Calculated properties

Crystal & Space group & System & Method & Calculated E_gap [eV] & experiment \\
\hline
PtSnS & Pca21, no. 29 & - & GW (G0W0@r2SCAN) & 0.89 & - \\
Ba3ZnRuIrO9 & P-3m1, no. 164 & - & DFT-HSE06 & 1.34 & - \\
alpha-V2O5 & Pmmn & on the r2SCAN+rVV10 structure & G0W0@PBE & 3.16 & optical gap = 2.3 eV (orthorhombic layered (Pmmn), single crystal, 300 K, transmission EELS) \\
double perovskite LiLa2NbO6 & - & - & GW (G0W0@r2SCAN) & 5.43 & - \\